DFT results

We ran r²SCAN+rVV10 on monoclinic CdAg2SiTe3S in No. 8 and found that its maximum M2 (longitudinal acoustic mode) is 20.28 10⁻¹⁵ s³/kg, its max. Brillouin FOM (n⁷p²/ρv) is 606.3 10⁻⁹ m² s/kg, its pressure dependence of the mean index of refraction d⟨n⟩/dP is 2.44 10⁻³ per GPa and its largest stress-optical coefficient is 77.9 per TPa.
We ran Boltzmann equation in r²SCAN+U on perovskite TiYO3 (remark: without scattering by spins) and found that its lattice thermal conductivity anisotropy κ_max/κ_min at 300 K (r2SCAN+U, BTE) is 1.09, its smallest principal value of the lattice thermal conductivity tensor at 300 K from the Boltzmann transport equation with r²SCAN+U is 5.81 W/mK, its average lattice thermal conductivity at 300 K from the Boltzmann transport equation with r2SCAN+U is 6.03 W/mK and its average κ_lat (r2SCAN+U, 300 K, grain size 50 nm) is 3.7 W/mK.
When monoclinic Th3Y in No. 12 is calculated with r2SCAN, the shear elastic modulus is 31 GPa and the Young's modulus E is 77 GPa.
We ran r2SCAN on Cs12K3Au4 in Im-3m and found that its heat of formation is -0.13 eV atom⁻¹.
We ran r2SCAN on the (01-12) face of rhombohedral Co2Fe7Lu3 in No. 166 and found that its work function is 3.80 eV.
We ran AMSET without the carriers' screening of phonons (r²SCAN's bands fitted to HSE06's, with spin-orbit coupling) on trigonal Mg3Sb2 in No. 164 (temperature: 900, bands: hse06, carriers: holes, doping: 19) and found that its thermoelectric power from AMSET for 10¹⁹ holes/cm³ at 900 K is 213 μV/K, its (S²σ)_max for hole doping (AMSET, T = 900 K) is 8.1 μW/(cm K²), its maximum p-type power factor along the best axis at 900 K from AMSET is 11.0 μW/(cm K²), its p-type power factor anisotropy at 900 K (AMSET, best-axis peak over worst-axis value at the same doping) is 2.4 and its peak p-type ZT at 900 K with an assumed lattice thermal conductivity is 0.44.
We ran HSE06 on tetragonal Ca3BaSiN4 in No. 88 and found that its calculated band gap Eg is 2.38 eV.
When hexagonal SnAgY in No. 186 is calculated with r2SCAN, the resistivity ρ at 300 K is 32.2 uOhm cm.
We ran Boltzmann equation in r²SCAN on orthorhombic Tm2BaO4 in No. 63 and found that its fraction of the phonon thermal conductivity carried by interband tunneling at 300 K (r2SCAN BTE) is 4.51 %, its κph anisotropy (most conductive over least conductive direction) at T = 300 K in r2SCAN is 1.66, its κ_lat along the lowest-conductivity axis (T = 300 K, r²SCAN) is 6.18 W/mK, its mean phonon Γ/ω (r2SCAN, 300 K) is 2.3 % and its average lattice thermal conductivity at 300 K from the Boltzmann transport equation with r2SCAN is 7.64 W/mK.
We ran Boltzmann equation in r²SCAN on cubic RuTaSb in No. 216 and found that its anisotropy factor κ_lat(max)/κ_lat(min) at T = 300 K from the BTE with the r2SCAN meta-GGA is 1.00, its lattice thermal conductivity along the least conductive direction at 300 K (BTE, r2SCAN) is 22.43 W/mK, its mean phonon Γ/ω (r2SCAN, 300 K) is 0.5 % and its average lattice thermal conductivity at 300 K from the Boltzmann transport equation with r2SCAN is 22.43 W/mK.
When rhombohedral Sb2SeS2 in No. 166 is calculated with HSE06+D3, the calculated minimum direct band gap is 0.69 eV, the density is 5.38 g/cm3 and the energy above the convex hull of competing phases is 85 meV/atom. When Sb2SeS2 (alloy, Pnma) is measured, the band gap is 1.42 eV (film, optical transmission).
When triclinic IrSbSe4 in No. 2 (temperature: 300) is calculated with r²SCAN+rVV10, the highest principal lattice thermal conductivity (LTC) at 300 K from an r2SCAN phonon BTE calculation is 4.31 W/mK, the isotope-pure κph at T = 300 K, averaged over directions (BTE, r2SCAN) is 3.01 W/mK, the four-phonon contribution to the total scattering rate of heat-carrying phonons at 300 K (BTE, r2SCAN) is 5.3 %, the thermal-conductivity-weighted median phonon mean free path at 300 K from r2SCAN BTE calculations is 51.7 nm, the lattice contribution to the thermal conductivity along a at 300 K (Boltzmann transport, r2SCAN functional) is 2.55 W/mK and the lattice thermal conductivity along the b axis at 300 K (BTE, r2SCAN) is 4.31 W/mK.
When monoclinic Ti6Ba2O13 in No. 12 is calculated with r2SCAN, the calculated minimum direct band gap is 0.30 eV.
We ran r²SCAN, at 300 K with vibrations on TiNiSb in F-43m and found that its equilibrium volume at 300 K (r2SCAN + phonons) is 17.45 Å3/atom. Measurements on it find a volume of 16.92 Å³/atom (diffraction).
We ran r2SCAN on triclinic Tl2SiSe3 in No. 2 and found that its heat of formation is -0.57 eV atom⁻¹.
We ran Boltzmann equation in r²SCAN, with O's mass set to 115 on tetragonal InO in No. 139 (temperature: 300, mass of: O, mass: 115.0) and found that its r2SCAN Boltzmann-transport lattice thermal conductivity κ_lat at 300 K, averaged over x, y and z, with the mass of one element artificially changed is 16.92 W/mK, its lattice thermal conductivity along the most conductive direction at 300 K (BTE, r2SCAN, atomic mass of one element changed) is 18.96 W/mK, its lowest directional κL at 300 K (r2SCAN, phonon BTE, mass of one element altered) is 12.85 W/mK, its κ_lat anisotropy ratio (max/min) at 300 K from the r2SCAN phonon BTE with mass substitution on a single element is 1.48, its direction-averaged κL at 300 K without isotope scattering (r2SCAN phonon BTE, modified atomic mass for one element) is 16.95 W/mK and its average phonon linewidth-to-frequency ratio at 300 K from the r2SCAN Boltzmann transport equation with the mass of one element modified is 1.22 %.
We ran r²SCANh on monoclinic HgCu2GeTeSe3 in No. 8 and found that its heat of formation is -0.30 eV atom⁻¹.
When orthorhombic ScGdO3 is calculated with HSE06, on the structure from r²SCAN, the clamped-ion dielectric permittivity ε(∞) is 4.21.
We ran r2SCAN on defect chalcopyrite Ga2ZnSe4 and found that its mean sound velocity (Debye average) is 2.55 km s⁻¹, its longitudinal sound velocity along the fastest direction is 4.32 km s⁻¹, its minimum sound velocity over all directions is 1.82 km s⁻¹, its characteristic acoustic impedance of the polycrystalline material is 20.4 MRayl and its minimum lattice thermal conductivity at 300 K (Cahill model) is 0.55 W/mK.
When paraelectric Nb2Bi2PbO9 is calculated with an optimally tuned hybrid (PBE-based, with a spin-orbit correction), the calculated Eg^dir − Eg (optimally tuned hybrid) is 1.15 eV.
When the (20-1) surface of HfMoSb4 in Cm is calculated with r2SCAN, the γ_surf is 0.65 J/m2.
When the (110) surface of GdIr in Cmcm is calculated with r2SCAN, the work function is 2.42 eV.
We ran the Boltzmann equation for a metal (r²SCAN, scaled by Ziman's formula, with PBEsol's spin-orbit correction) on tetragonal GaHf2 in No. 140 and found that its phonon contribution to the resistivity at 77 K from Ziman's formula with the r2SCAN functional and any spin-orbit coupling (SOC) correction is 7.18 uOhm cm.
We ran r²SCAN+rVV10 on tetragonal Bi2SnMg in No. 122 and found that its net magnetic moment μ is 0.00 μB per atom.
We ran r²SCAN+DMFT at 600 K with J = 0.9 eV and a fixed double counting on tetragonal Al2CoMn in No. 139 (j: 0.9, double counting: fixed, bands: r2scan, kelvin: 600) and found that its relative change in ρ at one-tenth of the assumed scattering rate is 16 %, its paramagnetic-state power factor at 600 K from dynamical mean-field theory is 0.3 μW/(cm K²) and its paramagnetic-state electron thermal conductivity at 600 K from dynamical mean-field theory is 11.3 W/mK.
We ran r²SCAN+rVV10 on the (102) face of tetragonal BiGa2P in No. 122 and found that its γ_surf is 0.70 J/m2.
When pre-perovskite TiPbO3 is calculated with Boltzmann equation in r²SCAN, the fraction of the phonon thermal conductivity carried by interband tunneling at 300 K (r2SCAN BTE) is 29.00 %, the anisotropy factor κ_lat(max)/κ_lat(min) at T = 300 K from the BTE with the r2SCAN meta-GGA is 2.72, the lattice thermal conductivity along the least conductive direction at 300 K (BTE, r2SCAN) is 1.10 W/mK, the mean ratio of phonon line width to phonon frequency at 300 K (DFT-BTE, r2SCAN) is 4.80 % and the mean phonon thermal conductivity at 300 K calculated with the r2SCAN functional is 1.73 W/mK. In experiments on TiPbO3 (P4mm), the thermal conductivity is 2 W/(m K) (single crystal).
When hexagonal Nb2ScB6 in No. 191 is calculated with r2SCAN, the shear elastic modulus is 229 GPa and the Young's modulus E is 530 GPa.
We ran r²SCAN with the gap of HSE06, with independent particles on Sc2IrO6 in P42/mnm and found that its optical constant k of the film at 365 nm is 1.30 and its film n at 365 nm is 2.68.
When rhombohedral Ni4MgLi3O8 in No. 166 is calculated with r2SCAN (remark: only rough, in a semimetal), the plasma frequency anisotropy ωp,mid/ωp,max along the principal axes is 0.92.
We ran r²SCAN+U on Mg2MnWO6 in R3 and found that its highest magnetic moment on any atom is 4.09 μB, its saturation magnetization is 0.00 T and its energy by which FM order is favored over the best competing order is -3 meV per magnetic atom.
When LaAu2AlGe in P4/nmm is calculated with r2SCAN, the shear elastic modulus is 45 GPa and the Young's modulus E is 119 GPa.